Calculated properties

[PET-OMat-S (machine-learned potential)] trigonal Zn2SnS3 (zinc tin sulfide) (#164): bulk elastic modulus = 68 GPa
[MACE-MPA-0 (machine-learned potential)] orthorhombic TiTaSi (titanium tantalum silicide) (#46) (remark: without LO-TO splitting): highest Γ-point phonon frequency = 343 cm-1
[HSE06] orthorhombic BST50 (#38), +2.4% equibiaxial strain in (001): calculated Eg^dir = 3.772 eV [experiment: BaSrTi2O6 (alloy, Pm-3m): smallest direct gap = 3.96 eV (film, optical transmittance)]
[SevenNet-l3i5 (machine-learned potential)] monoclinic AgCd2FeTe4 (silver cadmium iron telluride) (#8): VRH shear modulus G = 10.23 GPa, VRH-averaged elastic modulus E = 27.40 GPa